Task: estimate the HISS result for Si in #17.
Answer: calculated largest energy gap near the Fermi level 1.668 eV and calculated energy of the lowest unoccupied state relative to the highest occupied state 1.668 eV
When Si (α) is measured, the band gap is 1.1 eV.

Q: What does HISS give for a neutral Te-on-Zr antisite in a sheet of ZrTeS4 (36-atom cell)?
A: The calculated largest energy gap near the Fermi level is 1.960 eV and the calculated energy of the lowest unoccupied state relative to the highest occupied state is 1.960 eV.

Q: What does PBEsol give for a Cd-on-Sn substitution (Cd_Sn) in La2Sn2O7 in #227 (1-in-8 replacement)?
A: The calculated largest energy gap near the Fermi level is 2.290 eV and the calculated energy of the lowest unoccupied state relative to the highest occupied state is 0.056 eV.
When undoped La2Sn2O7 (pyrochlore, Fd-3m) is measured, the band gap is 4.3 eV.

Q: What does PBEsol give for a Te-on-As substitution (Te_As) (site 4 of 4) in BiAs2S4 in #1 (1-in-8 replacement)?
A: The calculated largest energy gap near the Fermi level is 0.530 eV and the calculated energy of the lowest unoccupied state relative to the highest occupied state is 0.040 eV.

Task: estimate the rev-vdW-DF2 result for a neutral Zr vacancy (V_Zr) (next to 4 S and 2 Se) in a sheet of Zr3S2Se4 (27-atom host supercell).
Answer: calculated largest energy gap near the Fermi level 1.372 eV and calculated energy of the lowest unoccupied state relative to the highest occupied state 1.372 eV

Q: What does r2SCAN give for Se substituting for As (next to 4 Al) in Ga3Al2As3Sb2 in C2 (1 in 9)?
A: The calculated largest energy gap near the Fermi level is 0.562 eV and the calculated energy of the lowest unoccupied state relative to the highest occupied state is 0.000 eV.

Task: estimate the r2SCAN0 result for a Ba-on-K substitution (Ba_K) in K3Ir2O6 in #148 (1-in-12 replacement).
Answer: calculated largest energy gap near the Fermi level 1.914 eV, calculated energy of the lowest unoccupied state relative to the highest occupied state 1.914 eV, total spin magnetic moment of the cell 1 Bohr magnetons and maximum local spin moment 0.900 Bohr magnetons

Task: estimate the r2SCAN result for a Hf-on-Cu substitution (Hf_Cu) (site 1 of 2) in kesterite-type Cu2ZnGeS4 (1-in-10 replacement).
Answer: calculated largest energy gap near the Fermi level 0.487 eV and calculated energy of the lowest unoccupied state relative to the highest occupied state 0.000 eV
Experimentally, undoped Cu2ZnGeS4 (I-4) has a band gap of 2.07 eV (300 K, optical transmission).

Task: estimate the HSE06 result for the neutral As self-interstitial (As_i) in InAl7P4As4 in #6 (32-atom host supercell).
Answer: calculated largest energy gap near the Fermi level 0.297 eV and calculated energy of the lowest unoccupied state relative to the highest occupied state 0.000 eV

Q: What does HSE06 give for a S-on-Se substitution (S_Se) in stannite Cu2CdGeSe4 in #121 (1-in-16 replacement)?
A: The calculated largest energy gap near the Fermi level is 0.895 eV and the calculated energy of the lowest unoccupied state relative to the highest occupied state is 0.895 eV.
In the lab, undoped Cu2CdGeSe4 (tetragonal stannite, I-42m) shows a band gap of 1.2 eV (single crystal, 300 K, optical absorption).

Task: estimate the HSE06 result for a neutral S vacancy (V_S) (next to 2 La and 4 Tl) in LaTl5S4 in #2 (30-atom host supercell).
Answer: calculated largest energy gap near the Fermi level 1.082 eV and calculated energy of the lowest unoccupied state relative to the highest occupied state 0.110 eV

Q: What does HSE06 give for the neutral Se self-interstitial (Se_i) in NiAs-type MgSe in #194 (36-atom host supercell)?
A: The calculated largest energy gap near the Fermi level is 3.233 eV and the calculated energy of the lowest unoccupied state relative to the highest occupied state is 3.233 eV.
When undoped MgSe (zinc blende, F-43m) is measured, the band gap is 4.05 eV (300 K).

Task: estimate the PBEsol result for a Hf-on-Ti substitution (Hf_Ti) in Rb2Cu2TiS4 in #132 (1-in-4 replacement).
Answer: calculated largest energy gap near the Fermi level 1.704 eV and calculated energy of the lowest unoccupied state relative to the highest occupied state 1.704 eV
When undoped Rb2Cu2TiS4 (P42/mcm) is measured, the optical gap is 2.19 eV (at an unstated temperature, from optical measurements).

Task: estimate the GW (G0W0@r2SCAN) result for HgZnSe2 in #31.
Answer: calculated largest energy gap near the Fermi level 0.468 eV and calculated energy of the lowest unoccupied state relative to the highest occupied state 0.468 eV

Q: What does HSE06 give for Br substituting for S (site 1 of 4) in Cd5ZnS4Se2 in P1 (1 in 8)?
A: The calculated largest energy gap near the Fermi level is 1.731 eV and the calculated energy of the lowest unoccupied state relative to the highest occupied state is 0.000 eV.

Q: What does r2SCAN give for a Li-on-Be substitution (Li_Be) (site 2 of 2) in BeP2 in #15 (1-in-8 replacement)?
A: The calculated largest energy gap near the Fermi level is 0.701 eV and the calculated energy of the lowest unoccupied state relative to the highest occupied state is 0.000 eV.

Q: What does HSE06 give for cryolite-type Na3FeF6?
A: The calculated largest energy gap near the Fermi level is 5.365 eV, the calculated energy of the lowest unoccupied state relative to the highest occupied state is 5.365 eV and the maximum local spin moment is 4.262 Bohr magnetons.

Q: What does HSE06 give for orthorhombic SiS2?
A: The calculated largest energy gap near the Fermi level is 3.696 eV and the calculated energy of the lowest unoccupied state relative to the highest occupied state is 3.696 eV.

Q: What does r2SCAN+D3(BJ) give for In2Te5 in P1?
A: The calculated largest energy gap near the Fermi level is 1.099 eV and the calculated energy of the lowest unoccupied state relative to the highest occupied state is 1.099 eV.

Task: estimate the HSE06 result for a C-on-P substitution (C_P) in Al4PAsSb2 in #38 (1-in-4 replacement).
Answer: calculated largest energy gap near the Fermi level 0.781 eV and calculated energy of the lowest unoccupied state relative to the highest occupied state 0.000 eV

Task: estimate the HSE06 result for a P-on-O substitution (P_O) in Ca4IrO6 in #167 (4.17% P doping).
Answer: calculated largest energy gap near the Fermi level 1.838 eV, calculated energy of the lowest unoccupied state relative to the highest occupied state 0.913 eV, total spin magnetic moment of the cell 1 Bohr magnetons and maximum local spin moment 0.652 Bohr magnetons

Task: estimate the PBE0-1/3 result for CsSnF3 in #62.
Answer: calculated largest energy gap near the Fermi level 6.027 eV and calculated energy of the lowest unoccupied state relative to the highest occupied state 6.027 eV

Task: estimate the r2SCAN result for Cu substituting for Zn in Cd2Zn2S3Se in Fmm2 (25% Cu).
Answer: calculated largest energy gap near the Fermi level 1.488 eV and calculated energy of the lowest unoccupied state relative to the highest occupied state 0.000 eV

Q: What does HSE12s give for Sc2In3Ga3N8 in #8?
A: The calculated largest energy gap near the Fermi level is 2.396 eV and the calculated energy of the lowest unoccupied state relative to the highest occupied state is 2.396 eV.

Q: What does HSE03 give for a neutral S vacancy (V_S) (site 4 of 4) in HgZn7S4Te4 in #156 (48-atom host supercell)?
A: The calculated largest energy gap near the Fermi level is 0.458 eV and the calculated energy of the lowest unoccupied state relative to the highest occupied state is 0.458 eV.

Q: What does r2SCAN0 give for Te substituting for Se in ZnAl2Se4 in I41/amd (1 in 32)?
A: The calculated largest energy gap near the Fermi level is 3.193 eV and the calculated energy of the lowest unoccupied state relative to the highest occupied state is 3.193 eV.
Experiment gives undoped ZnAl2Se4 (I-4) a band gap of 3.68 eV (single crystal, 10 K, direct, from A exciton series limit, E||c, excitonic reflection spectra).

Q: What does PBEsol+U give for Ni substituting for W in BaWO4 in C2/c (1 in 4) (remark: doubtful)?
A: The calculated largest energy gap near the Fermi level is 1.827 eV.

Q: What does HISS give for a neutral Mg vacancy (V_Mg) (site 1 of 4) in Mg7NiO8 in #123 (32-atom host supercell) (remark: doubtful)?
A: The calculated largest energy gap near the Fermi level is 1.682 eV.

Q: What does HSE06 give for Zn substituting for Ga in Cu2InGaTe4 in I-42m (1 in 4)?
A: The calculated largest energy gap near the Fermi level is 0.774 eV and the calculated energy of the lowest unoccupied state relative to the highest occupied state is 0.000 eV.
Experimentally, Cu2InGaTe4 (alloy, I-42d) has a band gap of 1.27 eV (film, optical absorption).

Q: What does HSE06 give for a neutral Ga interstitial in GaAlPSb in P-4m2 (32-atom cell)?
A: The calculated largest energy gap near the Fermi level is 0.709 eV and the calculated energy of the lowest unoccupied state relative to the highest occupied state is 0.000 eV.

Task: estimate the DD-r2SCANH result for Pb substituting for V in alpha-V2O5 in Pmmn (1 in 8).
Answer: calculated largest energy gap near the Fermi level 3.502 eV, calculated energy of the lowest unoccupied state relative to the highest occupied state 3.502 eV, total spin magnetic moment of the cell 1 Bohr magnetons and maximum local spin moment 0.915 Bohr magnetons
Measurements on undoped V2O5 (orthorhombic, Pmmn) find a band gap of 2.24 eV (semiconducting state, below transition temperature).

Task: estimate the optB88-vdW result for a neutral N vacancy (V_N) (site 4 of 8) in Y3Sc2In3N8 in #8 (32-atom host supercell).
Answer: calculated largest energy gap near the Fermi level 0.411 eV and calculated energy of the lowest unoccupied state relative to the highest occupied state 0.000 eV